At the LDA level, tetragonal Ba2 Cd1 O3 (space group I4/mmm, #139) (remark: doubtful: it includes the strain energy of another functional's geometry) shows an energy of formation of -2.2 eV per atom. According to r2SCAN+D3(BJ), trigonal Ir1 Li1 S2 (space group P-3m1, #164) has a volume of 15 Å³ per atom. According to LAK, Pt4NiCu5 (space group P4/mmm) (-1% biaxial strain in the (001) plane) (remark: doubtful) has a density of states within about 0.2 eV of the Fermi level of 0.807 states/eV per atom, a spin polarisation near the Fermi level of -32.78 % and a largest spin moment on one atom of 0.727 μB. At the HSE12s level, orthorhombic Ru7 Ti2 (space group Fmmm, #69) (+1.5% uniaxial strain along [001], other dimensions held) shows a density of states within about 0.2 eV of the Fermi level of 0.803 states/eV per atom, an energy relative to the unstrained cell of 3.684 meV/atom and a uniaxial stress, positive in tension of 5.375 GPa. At the PBEsol level, Pb2TaO4 (space group I4/mmm) shows an energy of formation of -1.8 eV per atom. At the HSE06 level, cubic B1 Pd3 Sc1 (space group Pm-3m, #221) shows an energy of formation of -0.7 eV per atom. According to EV93, trigonal C3 N3 Nb5 Ti1 (space group P3m1, #156) has a density of states within about 0.4 eV of the Fermi level of 0.532 states/eV per atom, a spin polarisation near the Fermi level of 8.70 % and a largest spin moment on one atom of 0.431 μB. According to HSE06+D3(BJ), C15H10O2 (space group P-1) (at 0.5 GPa) (remark: doubtful: the cell isn't fully relaxed) has a calculated band gap of 2.5 eV. At the r2SCAN level, monoclinic Al4 As3 B2 N3 (space group Cm, #8) shows a density of 3.666 g/cm³, a mean distance to the nearest neighbour of 1.895 Å, a lattice constant a of 14.07 Å, a lattice constant b of 3.314 Å, a lattice constant c of 7.835 Å and a β of the conventional cell of 100.6 °. Experimentally, NiSi2 (Fm-3m) has a volume of 13.17 Å³/atom (diffraction). At the GFN1-xTB (tight binding) level, fluorite-type nickel disilicide shows a volume of 15 Å³ per atom. According to GW (G₀W₀@HSE06), trigonal C6H10O3 (space group P3_2, #145) (at 6 GPa) has a calculated band gap of 8.2 eV. At the LDA level, cubic F3 H1 Li4 (space group Pm-3m, #221) shows a lowest optical phonon at the zone centre (negative if imaginary) of 239.2 cm⁻¹. At the LDA level, IrNi8 (space group I4/mmm) shows a net moment of 0.6 μB per atom. According to AK13, triclinic C3H7PO2 (space group P-1, #2) (remark: doubtful) has a hole mass (harmonic mean over directions) of 6.295 m_e. According to HSE06, trigonal Br1 Cl1 H2 O2 Pb1 Sr1 (space group P3m1, #156) (+0.8% uniaxial strain along [11-20]) has a calculated smallest direct gap of 4.806 eV, a hole mass (harmonic mean over directions) of 1.757 m_e, an energy relative to the unstrained cell of 0.135 meV/atom and a uniaxial stress, positive in tension of 0.341 GPa. At the MACE-MPA-0 (machine-learned potential) level, rhombohedral Lu6 O12 Ta1 (space group R-3, #148) shows a lowest optical phonon at the zone centre (negative if imaginary) of 78.48 cm⁻¹. As measured, SiO2 (P41212) has a bulk modulus of 16.4 GPa (Hill average of Brillouin-scattering elastic constants). According to r2SCAN, low cristobalite (silica) has a bulk modulus of 15 GPa. At the MGGAC level, rhombohedral As2 Se1 Sn2 (space group R-3m, #166) shows a density of states within about 0.2 eV of the Fermi level of 0.499 states/eV per atom. According to PBEsol+D3(BJ), tetragonal Ag1 Br1 Sr1 Te1 (space group P4/nmm, #129) has a lowest optical phonon at the zone centre (negative if imaginary) of 25.49 cm⁻¹. At the SevenNet-0+D3(BJ) (machine-learned potential) level, LuScCu2O2Se2 (space group P4mm) (remark: without LO-TO splitting) shows a top optical phonon of 533 cm⁻¹. According to r2SCAN, orthorhombic Cu1 La2 Ni1 Si4 (space group Amm2, #38) (-2.4% biaxial strain in the (001) plane) has a volume of 18 Å³ per atom. At the LDA level, tetragonal xenon difluoride (space group I4/mmm, #139) (+1.5% uniaxial strain along [001]) shows a hole mass (harmonic mean over directions) of 1.137 m_e, an energy relative to the unstrained cell of 0.589 meV/atom and a uniaxial stress, positive in tension of 0.856 GPa. According to r2SCAN, tetragonal Mo2 Nb1 O6 (space group P4_2/mnm, #136) (+1.5% biaxial strain in the (100) plane) has a calculated band gap of 0.0 eV. According to HSE06+D3, monoclinic Br1 C3 Cl1 Te3 (space group P2_1/c, #14) (at 4 GPa) has a calculated band gap of 1.0 eV. At the HSE06 level, NaCl-type yttrium monotelluride shows a density of states within about 0.2 eV of the Fermi level of 0.487 states/eV per atom and a mean Fermi velocity of 9.414 10⁵ m/s. According to rMS-RPBEl, triclinic C14H14I2N2OZn (space group P-1, #2) (remark: doubtful: it includes the strain energy of another functional's geometry) has an energy of formation of -0.1 eV per atom. At the PBEsol level, tetragonal Ag1 Al1 Cd2 Te4 (space group I-42m, #121) shows a lattice constant a of 6.389 Å, a lattice constant c of 12.56 Å, a density of 5.637 g/cm³ and a mean distance to the nearest neighbour of 2.694 Å. At the PBEsol+U+SOC level, orthorhombic Al4 Ca2 Cu1 Pt1 (space group Amm2, #38) (on the lattice of Ba2PtCuAl4) shows a density of states within about 0.2 eV of the Fermi level of 0.460 states/eV per atom. At the OFR2 level, monoclinic As1 Au1 O4 (space group C2/c, #15) (remark: doubtful: it includes the strain energy of another functional's geometry) shows an energy of formation of -0.7 eV per atom. At the PBEsol level, monoclinic Cr1 In1 O2 (space group C2/m, #12) shows a lattice constant a of 5.069 Å, a lattice constant b of 2.990 Å, a lattice constant c of 6.754 Å, a density of 6.646 g/cm³, a mean distance to the nearest neighbour of 2.055 Å and a β of the conventional cell of 104.0 °. At the PBEsol level, tetragonal Cr1 Zn3 (space group I4/mmm, #139) (spins alternating (001) planes) shows a volume of 14 Å³ per atom. At the PBEsol+DMFT level, tetragonal Al2 Fe6 N1 (space group P4/mmm, #123) shows a largest lasting moment of a d shell in the paramagnet of 1.592 μB, a largest instantaneous moment of a d shell of 2.217 μB and a mass enhancement of the quasiparticles of 3.163.